Crystal, Symmetry, Case, Functional, Remark, Result, measured
EuAl4, I4/mmm, -, PBEsol, -, calculated density 4.224 g/cc; average nearest-neighbour interatomic distance 2.714 angstrom; lattice constant a 4.274 angstrom; unit cell dimension c 11.18 angstrom; mean distance d_avg of the 16 nearest atoms from the Eu site 3.396 angstrom, "density 3.997 g/cm³ (X-ray density), a = 4.401, c = 11.164 Å (single crystal, single-crystal X-ray diffraction)"
MgSnO3, R3c, -, PBEsol, -, calculated density 5.665 g/cc; average nearest-neighbour interatomic distance 2.040 angstrom, -
CSi11, P3m1, -, PBEsol, -, calculated density 2.411 g/cc; average nearest-neighbour interatomic distance 2.235 angstrom; lattice constant a 3.726 angstrom; unit cell dimension c 18.39 angstrom; mean distance d_avg of the 4 nearest atoms from the C site 2.141 angstrom, -
HfCo2, Fd-3m, -, PBEsol, -, calculated density 12.75 g/cc; average nearest-neighbour interatomic distance 2.527 angstrom; lattice constant a 6.759 angstrom; mean distance d_avg of the 16 nearest atoms from the Hf site 2.833 angstrom, "a = 6.896 Å (C15, 298 K)"
ordered GaTe0.5Se0.5, R3m, -, PBE+D3(BJ), -, calculated density 5.283 g/cc; average nearest-neighbour interatomic distance 2.513 angstrom; lattice constant a 3.938 angstrom; unit cell dimension c 24.30 angstrom; mean distance d_avg of the 4 nearest atoms from the Ga site 2.548 angstrom, -
AlSc2InN4, P4/mmm, -, PBEsol, -, calculated density 5.424 g/cc; average nearest-neighbour interatomic distance 2.218 angstrom; lattice constant a 4.437 angstrom; unit cell dimension c 4.475 angstrom; mean distance d_avg of the 6 nearest atoms from the Al site 2.225 angstrom, -
LaTaO4, P-4m2, -, PBE, -, calculated density 8.302 g/cc; average nearest-neighbour interatomic distance 2.165 angstrom; lattice constant a 3.639 angstrom; unit cell dimension c 5.797 angstrom; mean distance d_avg of the 4 nearest atoms from the La site 2.295 angstrom, -
Ba3AsBi, P63/mmc, -, PBE, -, calculated density 5.222 g/cc; average nearest-neighbour interatomic distance 3.307 angstrom; lattice constant a 8.255 angstrom; unit cell dimension c 7.499 angstrom; mean distance d_avg of the 6 nearest atoms from the As site 3.102 angstrom, -
ErCuAs2, P4/nmm, -, PBE, not the ground state, calculated density 8.368 g/cc; average nearest-neighbour interatomic distance 2.686 angstrom; lattice constant a 3.939 angstrom; unit cell dimension c 9.735 angstrom; mean distance d_avg of the 12 nearest atoms from the Er site 3.076 angstrom, "a = 3.865, c = 9.802 Å (293 K, diffraction)"
VCoB2, I-4m2, -, PBEsol, -, calculated density 6.633 g/cc; average nearest-neighbour interatomic distance 1.958 angstrom; lattice constant a 2.956 angstrom; unit cell dimension c 15.07 angstrom; mean distance d_avg of the 7 nearest atoms from the V site 2.236 angstrom, -
gamma-GeTe, Pnma, -, rev-vdW-DF2, -, calculated density 6.159 g/cc; lattice constant a 11.99 angstrom; cell parameter along the b axis 4.225 angstrom; unit cell dimension c 4.261 angstrom, GeTe (R3m): density 6.14 g/cm³
Sn2Zr2SSe7, P3m1, -, rev-vdW-DF2, -, calculated density 5.467 g/cc; average nearest-neighbour interatomic distance 2.696 angstrom; lattice constant a 3.798 angstrom; unit cell dimension c 24.42 angstrom; mean distance d_avg of the 6 nearest atoms from the Zr site 2.677 angstrom, -
GaIn2N3, P3m1, -, PBE, -, calculated density 6.460 g/cc; average nearest-neighbour interatomic distance 2.070 angstrom; lattice constant a 3.459 angstrom; unit cell dimension c 16.94 angstrom; mean distance d_avg of the 4 nearest atoms from the In site 2.156 angstrom, -
HTaO3, R3c, -, PBE, -, calculated density 8.350 g/cc; average nearest-neighbour interatomic distance 1.572 angstrom; lattice constant a 4.684 angstrom; unit cell dimension c 14.44 angstrom; mean distance d_avg of the 6 nearest atoms from the H site 2.181 angstrom, -
Ti2RuFe, P4/mmm, -, PBEsol, -, calculated density 7.858 g/cc; average nearest-neighbour interatomic distance 2.576 angstrom; lattice constant a 2.991 angstrom; unit cell dimension c 5.967 angstrom; mean distance d_avg of the 14 nearest atoms from the Ti site 2.760 angstrom, -
CaSrFeBiO6, F-43m, -, PBEsol, not the ground state, calculated density 6.189 g/cc; average nearest-neighbour interatomic distance 2.090 angstrom; lattice constant a 8.063 angstrom; mean distance d_avg of the 12 nearest atoms from the Ca site 2.855 angstrom, -
Al3Zn, Pm-3m, -, PBEsol, -, calculated density 3.848 g/cc; average nearest-neighbour interatomic distance 2.816 angstrom; lattice constant a 3.982 angstrom; mean distance d_avg of the 12 nearest atoms from the Al site 2.816 angstrom, -
L11 PtCu, R-3m, -, PBEsol, -, calculated density 15.95 g/cc; average nearest-neighbour interatomic distance 2.638 angstrom; lattice constant a 2.704 angstrom; unit cell dimension c 12.76 angstrom; mean distance d_avg of the 12 nearest atoms from the Cu site 2.671 angstrom, "a = 2.7, c = 12.9 Å (L1_1 (rhombohedral, ordered)); PtCu (hongshiite, R-3m): density 15.75 g/cm³"
ZrC, R3m, -, PBE, -, calculated density 5.250 g/cc; average nearest-neighbour interatomic distance 2.188 angstrom; lattice constant a 3.671 angstrom; unit cell dimension c 41.97 angstrom; mean distance d_avg of the 4 nearest atoms from the Zr site 2.202 angstrom, "ZrC (cubic, Fm-3m): density 6.56 g/cm³ (theoretical)"
TaGe, P63/mmc, -, PBE, -, calculated density 9.484 g/cc; average nearest-neighbour interatomic distance 2.559 angstrom; lattice constant a 4.476 angstrom; unit cell dimension c 5.118 angstrom; mean distance d_avg of the 4 nearest atoms from the Ta site 2.572 angstrom, -
Y3AlN4, Cmmm, -, PBEsol, -, calculated density 5.582 g/cc; average nearest-neighbour interatomic distance 2.302 angstrom; lattice constant a 6.596 angstrom; cell parameter along the b axis 9.523 angstrom; unit cell dimension c 3.313 angstrom; mean distance d_avg of the 6 nearest atoms from the Al site 2.283 angstrom, -
Hg2Nb2O7 pyrochlore, -, under biaxial strain of +0.5% in the (001) plane, PBEsol, -, calculated density 8.087 g/cc; average nearest-neighbour interatomic distance 2.052 angstrom; shortest center-to-vertex distance in the Nb coordination polyhedron 1.969 angstrom; first-shell Nb bond distance (max.) 1.977 angstrom; strain along the (001) plane normal -0.486 %, -
dhcp Pd, -, -, PBEsol, -, calculated density 12.13 g/cc; average nearest-neighbour interatomic distance 2.732 angstrom; lattice constant a 2.732 angstrom; unit cell dimension c 9.012 angstrom; mean distance d_avg of the 12 nearest atoms from the Pd site 2.741 angstrom, "Pd (cubic, Fm-3m): density 12 g/cm³ (293 K)"
PtIr3GeSi3, Pm, -, PBE, -, calculated density 12.79 g/cc; average nearest-neighbour interatomic distance 2.426 angstrom; lattice constant a 5.544 angstrom; cell parameter along the b axis 3.492 angstrom; unit cell dimension c 6.226 angstrom; conventional unit-cell parameter β 90.50 °, -
HoOs2Sn2, I4/mmm, -, PBEsol, -, calculated density 12.33 g/cc; average nearest-neighbour interatomic distance 2.746 angstrom; lattice constant a 4.404 angstrom; unit cell dimension c 10.87 angstrom; mean distance d_avg of the 4 nearest atoms from the Os site 2.582 angstrom, -
FePt, R-3m, -, PBEsol, -, calculated density 15.42 g/cc; average nearest-neighbour interatomic distance 2.660 angstrom; lattice constant a 2.687 angstrom; unit cell dimension c 12.96 angstrom; smallest separation between any platinum atom and another atom 2.660 angstrom, "FePt (tetraferroplatinum, P4/mmm): density 15.07 g/cm³"
Cd3SSe2, Immm, -, r2SCAN, -, calculated density 6.577 g/cc; average nearest-neighbour interatomic distance 2.778 angstrom; lattice constant a 3.969 angstrom; cell parameter along the b axis 5.624 angstrom; unit cell dimension c 11.93 angstrom; mean distance d_avg of the 6 nearest atoms from the Cd site 2.811 angstrom, -
CuRuPCl, Pmm2, -, PBE+D3(BJ), -, calculated density 5.393 g/cc; average nearest-neighbour interatomic distance 2.320 angstrom; lattice constant a 3.478 angstrom; cell parameter along the b axis 3.916 angstrom; unit cell dimension c 5.224 angstrom; mean distance d_avg of the 8 nearest atoms from the Ru site 2.511 angstrom, -
Zr4MoN5, R-3m, -, PBE, -, calculated density 7.523 g/cc; average nearest-neighbour interatomic distance 2.261 angstrom; lattice constant a 3.231 angstrom; unit cell dimension c 38.87 angstrom; mean distance d_avg of the 6 nearest atoms from the Zr site 2.285 angstrom, -
RhRu2Ni, P3m1, -, PBE, -, calculated density 11.39 g/cc; average nearest-neighbour interatomic distance 2.588 angstrom; lattice constant a 2.702 angstrom; unit cell dimension c 8.388 angstrom; mean distance d_avg of the 12 nearest atoms from the Ru site 2.656 angstrom, -
ordered GeS0.25Se0.75, P4/mmm, -, PBEsol, -, calculated density 5.552 g/cc; average nearest-neighbour interatomic distance 2.720 angstrom; lattice constant a 3.900 angstrom; unit cell dimension c 11.00 angstrom; mean distance d_avg of the 6 nearest atoms from the Ge site 2.755 angstrom, -
TaMoSe3S, P3m1, -, PBE+D3(BJ), -, calculated density 7.601 g/cc; average nearest-neighbour interatomic distance 2.520 angstrom; lattice constant a 3.319 angstrom; unit cell dimension c 12.50 angstrom; mean distance d_avg of the 6 nearest atoms from the Ta site 2.573 angstrom, -